1. hexagonal manganese antimonide MnSb (P63/mmc, No. 194), (10-10) face, t_film = 10.3 Å: MACE-MPA-0 (machine-learned potential) surface formation energy 0.69 J/m2
2. cubic intermetallic CsBi2 (Fd-3m, No. 227), Sb on the Bi site, 6.25% Sb doping: PBEsol (remark: doubtful: differences from other cells or methods may come from unequal k-meshes, smearings or other settings) electronic density of states near the Fermi level (within about 0.4 eV) 0.344 states/eV per atom
3. PtPdNi2 (Pmmm): PBE (remark: without LO-TO splitting) highest phonon wavenumber at q = 0 (without LO–TO splitting) 235 cm-1
4. orthorhombic tantalum niobium carbide Ta2NbC3 (Immm, No. 71), (010) face, t_film = 4.5 Å: LDA (remark: doubtful: the k-mesh, or the interpolation on it, may be too coarse) electronic density of states near the Fermi level (within about 0.2 eV) 0.343 states/eV per atom
5. monoclinic magnesium zinc oxide MgZn2O3 (Cm, No. 8), Cd on the Zn site (site 2 of 4), 1-in-12 replacement: HSE06@PBE theoretical maximum gap around the Fermi energy 3.113 eV, theoretical gap between the highest occupied and lowest unoccupied levels 3.113 eV [observed: MgZn2O3 (alloy, P63mc): band gap = 3.99 eV (film, optical transmission)]
6. bismuth bromide BiBr3, two-dimensional structure: PBEsol ionization potential 7.16 eV
7. trigonal AlIn2P2As (P3m1, No. 156), Se on the P site (next to 3 Al and 1 In), 1-in-8 replacement: PBE a-axis lattice constant 4.195 Å, cell length c 10.25 Å, mean dopant-site bond length (CN = 4) 2.707 Å, change in cell volume per atom 2.484 %
8. monoclinic ordered RuGe0.5Si0.5 (P21, No. 4): PBE (remark: without LO-TO splitting) highest phonon wavenumber at q = 0 (without LO–TO splitting) 416 cm-1
9. MoPt2-type VPt2 (Immm), (110) surface, 8.9 Å film: r2SCAN electronic density of states near the Fermi level (within about 0.2 eV) 1.130 states/eV per atom
10. lithium fluoride LiF, Zn on the Li site, 1-in-27 replacement: WC (remark: doubtful: a missing or small moment may come from starting with too little spin, or none) M_tot per cell 0.000 μ_B, largest atomic spin magnetic moment 0.000 μ_B
11. ZrNi5 (F-43m), neutral Ni vacancy (6-fold site), 24-atom cell, Zr-rich: optB88-vdW (remark: doubtful: it includes the strain energy of another functional's geometry) E_f 0.86 eV
12. Sr2NF, (11-20)-oriented slab, t_film ≈ 8 Å, surface ∥ parent {110}_cubic, outermost F → Cl: PBEsol E_vac − E_CBM 1.78 eV